## Ti₂NbCr₃N₆ (space group P3m1, No. 156), neutral N self-interstitial, 48-atom cell, μi = μi(pure element)
SevenNet-0 (machine-learned potential) results
formation enthalpy: 2.36 eV

## Ti2W (space group P-3m1), Nb substituting for Ti, 1 in 36
PBEsol results
substitution energy E_sub: -0.06 eV

## ZnCd₅S₅Te (space group P3m1, No. 156), Hg on the Cd site (site 3 of 5), substituted fraction x = 1/20
HSE06 results
calculated widest gap in the density of states around EF: 0.547 eV
calculated E_LUMO − E_HOMO: 0.547 eV

## Ba2Pt4Ga3Sb (space group C222), neutral Ga vacancy (4-fold site), 30-atom cell, from the pure elements
PET-OMAD-S (machine-learned potential) results
formation enthalpy: 1.14 eV

## AlGdF₆ (space group Fm3̄m, No. 225)
HISS results
highest spin magnetic moment among all atomic sites: 6.912 μ_B

## InRh₄Sr₂As₃ (space group C222, No. 21), Au on the Rh site (site 2 of 3), substituted fraction x = 1/12
PBEsol results
electronic density of states near the Fermi level (within about 0.4 eV): 0.611 states/eV per atom

## PtSn₂Se₆ (space group C2/m, No. 12), two-dimensional crystal, 1L nanosheet
r2SCAN+rVV10 results
⟨dNN⟩: 2.592 Å
geometric thickness (center to center of the outermost atoms): 3.210 Å
a: 3.776 Å
unit-cell parameter b: 19.50 Å

## Co₅MoTi₆ (space group Immm, No. 71)
r²SCAN results
net magnetization: 0.25 μB/atom

## AgNCO (space group Cmcm, No. 63), Cl on the O site, 25% Cl doping
r2SCAN+D3(BJ) results
calculated widest gap in the density of states around EF: 2.959 eV
calculated E_LUMO − E_HOMO: 0.000 eV
experimental value: undoped AgNCO (Cmcm): optical gap 4.0 eV (optical)

## In5NP4 (space group R3m), (11-20) surface, 4.0 Å film
HISS results
calculated Eg^dir: 2.828 eV

## GaInSTe (space group P6̄m2, No. 187), P on the Te site, substituted fraction x = 1/8
r2SCAN+rVV10 results
substitution energy E_sub: 0.81 eV

## Ta2Mo9 (space group P-1), (001) surface, 13.6 Å film
HISS+SOC results
remark: doubtful: it includes the strain energy of another functional's geometry
γ_surf: 4.03 J/m^2